At the PBEsol+D3(BJ) level, rock-salt AgBr shows a Poisson's ratio νH in the Hill approximation of 0.411, an aggregate compressional wave velocity VP of 3.271 km/s, a transverse elastic wave velocity in the polycrystal of 1.269 km/s and a Debye temperature derived from elastic moduli of 153.1 K. Experimentally, it has a Poisson's ratio of 0.399, a longitudinal speed of sound of 3.06 km/s (low temperature, LA phonon velocity near zone centre) and a Debye temperature of 144 K (298 K, calorimetric, room temperature fit). According to PBE, fcc Mg has a Poisson's ratio νH in the Hill approximation of 0.316, an aggregate compressional wave velocity VP of 5.639 km/s, a transverse elastic wave velocity in the polycrystal of 2.924 km/s and a Debye temperature derived from elastic moduli of 342.6 K. Experiment gives Mg (P63/mmc) a Poisson's ratio of 0.29 (polycrystal, 295 K), a longitudinal speed of sound of 5.77 km/s (drawn, annealed) and a Debye temperature of 406 K (calorimetric, low-temperature limit, low-temperature calorimetry). Experiment gives Mg (phase not stated) a transverse speed of sound of 3.05 km/s (polycrystal, drawn and annealed). According to LDA, zinc-blende BP has a Poisson's ratio νH in the Hill approximation of 0.126, an estimated Vickers hardness (empirical correlation) of 25.95 GPa, an aggregate compressional wave velocity VP of 11.45 km/s, a transverse elastic wave velocity in the polycrystal of 7.488 km/s and a Debye temperature derived from elastic moduli of 1088 K. In the lab, it shows a Poisson's ratio of 0.19, a Knoop hardness of 3200 kgf/mm² (100 g load) and a Debye temperature of 985 K. According to PBEsol, LiGa (Fd-3m) (remark: doubtful) has a Poisson's ratio νH in the Hill approximation of 0.245. At the r2SCAN level, Ag (Fm3̄m) shows a Poisson's ratio νH in the Hill approximation of 0.368, an aggregate compressional wave velocity VP of 3.749 km/s, a transverse elastic wave velocity in the polycrystal of 1.716 km/s and a Debye temperature derived from elastic moduli of 222.6 K. Measurements on it find a Poisson's ratio of 0.367 (293 K, isotropic aggregate), a longitudinal speed of sound of 3.83 km/s, a transverse speed of sound of 1.61 km/s (polycrystal, 295 K) and a Debye temperature of 216 K (290 K, from elastic constants). According to PBE, Mg3Sn (Pm-3m) has a Poisson's ratio νH in the Hill approximation of 0.264, an aggregate compressional wave velocity VP of 4.772 km/s, a transverse elastic wave velocity in the polycrystal of 2.702 km/s and a Debye temperature derived from elastic moduli of 315.4 K. At the LDA level, B3 MgO shows a Poisson's ratio νH in the Hill approximation of 0.339, an aggregate compressional wave velocity VP of 8.217 km/s, a transverse elastic wave velocity in the polycrystal of 4.053 km/s and a Debye temperature derived from elastic moduli of 598.9 K. When MgO (Fm-3m) is measured, the transverse speed of sound is 6.041 km/s. When MgO (cubic, Fm-3m) is measured, the Debye temperature is 950 K (single crystal). When MgO (rock salt, Fm-3m) is measured, the Poisson's ratio is 0.18 (293 K) and the longitudinal speed of sound is 9.707 km/s (300 K, Hill average of single-crystal elastic constants, ultrasonic pulse). According to PBEsol, BaLiCl₃ (Pm3̄m) has a Poisson's ratio νH in the Hill approximation of 0.249, an aggregate compressional wave velocity VP of 4.314 km/s, a transverse elastic wave velocity in the polycrystal of 2.494 km/s and a Debye temperature derived from elastic moduli of 294.2 K. At the PBEsol level, cubic ZrPbO₃ shows a Poisson's ratio νH in the Hill approximation of 0.292, an aggregate compressional wave velocity VP of 5.880 km/s, a transverse elastic wave velocity in the polycrystal of 3.190 km/s and a Debye temperature derived from elastic moduli of 437.3 K. At the PBE level, c-Si (at 1.5 GPa) shows a Poisson's ratio νH in the Hill approximation of 0.226, an aggregate compressional wave velocity VP of 8.835 km/s, a transverse elastic wave velocity in the polycrystal of 5.260 km/s and a Debye temperature derived from elastic moduli of 638.1 K. In the lab, Si (Fd-3m) at ambient pressure shows a Poisson's ratio of 0.23 (substrate), a transverse speed of sound of 5.34 km/s and a Debye temperature of 645 K (single crystal, 280 K). In the lab, Si (cubic, Fd-3m) at ambient pressure shows a longitudinal speed of sound of 9 km/s. According to PBEsol, rock-salt MgS (Fm-3m) has a Poisson's ratio νH in the Hill approximation of 0.216, an aggregate compressional wave velocity VP of 7.530 km/s, a transverse elastic wave velocity in the polycrystal of 4.531 km/s and a Debye temperature derived from elastic moduli of 576.0 K. At the r2SCAN level, c-BN shows a Poisson's ratio νH in the Hill approximation of 0.117, an estimated Vickers hardness (empirical correlation) of 61.03 GPa, an aggregate compressional wave velocity VP of 16.29 km/s, a transverse elastic wave velocity in the polycrystal of 10.73 km/s and a Debye temperature derived from elastic moduli of 1939 K. Measurements on it find a Poisson's ratio of 0.12 (single crystal, dense-aggregate value from single-crystal elastic constants), a Knoop hardness of 4700 kgf/mm² (cubic), a longitudinal speed of sound of 16000 m/s (zinc blende, orientational average, inelastic X-ray scattering), a transverse speed of sound of 11.2 km/s (zinc blende, orientational average, inelastic X-ray scattering) and a Debye temperature of 1700 K (zincblende, derived from infrared spectrum, infrared spectroscopy). According to PBEsol, ZrBaO₃ (Pm3̄m) (on the lattice of BaMoO3) has a Poisson's ratio νH in the Hill approximation of 0.284, an aggregate compressional wave velocity VP of 7.976 km/s, a transverse elastic wave velocity in the polycrystal of 4.381 km/s and a Debye temperature derived from elastic moduli of 614.6 K. In experiments on unstrained ZrBaO3 (Pm-3m), the Poisson's ratio is 0.31 and the Debye temperature is 544 K (from elastic constants, ultrasonic pulse echo). At the revPBE level, rock-salt AgCl shows a Poisson's ratio νH in the Hill approximation of 0.428, an aggregate compressional wave velocity VP of 2.787 km/s, a transverse elastic wave velocity in the polycrystal of 0.986 km/s and a Debye temperature derived from elastic moduli of 116.6 K. Experiment gives it a Poisson's ratio of 0.41 (cerargyrite), a longitudinal speed of sound of 3.114 km/s (rock salt, 295 K, Hill average of single-crystal elastic constants, ultrasonic pulse), a transverse speed of sound of 1.194 km/s (rock salt, 293 K, Hill average of single-crystal constants, ultrasonic pulse) and a Debye temperature of 183 K (298 K, calorimetric, fitted to room-temperature data). According to r2SCAN, OsS₂ (Pa3̄) (on the lattice of FeS2) has a Poisson's ratio νH in the Hill approximation of 0.283, an aggregate compressional wave velocity VP of 7.622 km/s, a transverse elastic wave velocity in the polycrystal of 4.194 km/s and a Debye temperature derived from elastic moduli of 589.7 K. At the PBEsol level, SrBr₂ (Fm3̄m) (on the lattice of SrCl2) shows a Poisson's ratio νH in the Hill approximation of 0.391, an aggregate compressional wave velocity VP of 4.130 km/s, a transverse elastic wave velocity in the polycrystal of 1.749 km/s and a Debye temperature derived from elastic moduli of 195.0 K. According to LDA, Na₃AsS₄ (I4̄3m) (on the lattice of Na3PS4) has a Poisson's ratio νH in the Hill approximation of 0.311, an aggregate compressional wave velocity VP of 4.447 km/s, a transverse elastic wave velocity in the polycrystal of 2.330 km/s and a Debye temperature derived from elastic moduli of 287.2 K. At the LDA level, CaLi₂ (Fd3̄m) shows a Poisson's ratio νH in the Hill approximation of 0.310, an aggregate compressional wave velocity VP of 4.939 km/s, a transverse elastic wave velocity in the polycrystal of 2.594 km/s and a Debye temperature derived from elastic moduli of 293.1 K. At the revPBE level, PbSiO₃ (Pm3̄m) shows a Poisson's ratio νH in the Hill approximation of 0.244, an aggregate compressional wave velocity VP of 6.146 km/s, a transverse elastic wave velocity in the polycrystal of 3.575 km/s and a Debye temperature derived from elastic moduli of 534.5 K. At the PBEsol level, LaO (Fm3̄m) (on the lattice of CeO) shows a Poisson's ratio νH in the Hill approximation of 0.334, an aggregate compressional wave velocity VP of 6.189 km/s, a transverse elastic wave velocity in the polycrystal of 3.092 km/s and a Debye temperature derived from elastic moduli of 420.3 K. In experiments on unstrained LaO (Fm-3m), the Debye temperature is 305 K (polycrystal, calorimetric, normal-state heat capacity). At the PBE level, double perovskite GdBa₂SbO₆ shows a Poisson's ratio νH in the Hill approximation of 0.259, an aggregate compressional wave velocity VP of 5.721 km/s, a transverse elastic wave velocity in the polycrystal of 3.264 km/s and a Debye temperature derived from elastic moduli of 430.5 K. According to r2SCAN, B3 AlSb has a Poisson's ratio νH in the Hill approximation of 0.257, an estimated Vickers hardness (empirical correlation) of 4.930 GPa, an aggregate compressional wave velocity VP of 4.871 km/s, a transverse elastic wave velocity in the polycrystal of 2.787 km/s and a Debye temperature derived from elastic moduli of 298.8 K. Experimentally, it has a Poisson's ratio of 0.268 (isotropic average of measured elastic constants), a Knoop hardness of 4 GPa, a longitudinal speed of sound of 4.91 km/s, a transverse speed of sound of 2.84 km/s and a Debye temperature of 292 K. According to r2SCAN, LaGe₃ (Pm3̄m) has a Poisson's ratio νH in the Hill approximation of 0.261, an aggregate compressional wave velocity VP of 4.334 km/s, a transverse elastic wave velocity in the polycrystal of 2.465 km/s and a Debye temperature derived from elastic moduli of 291.7 K. According to PBE, Li3SbTe4 (P-43m) has a Poisson's ratio νH in the Hill approximation of 0.255, an aggregate compressional wave velocity VP of 1.735 km/s, a transverse elastic wave velocity in the polycrystal of 0.995 km/s and a Debye temperature derived from elastic moduli of 96.36 K.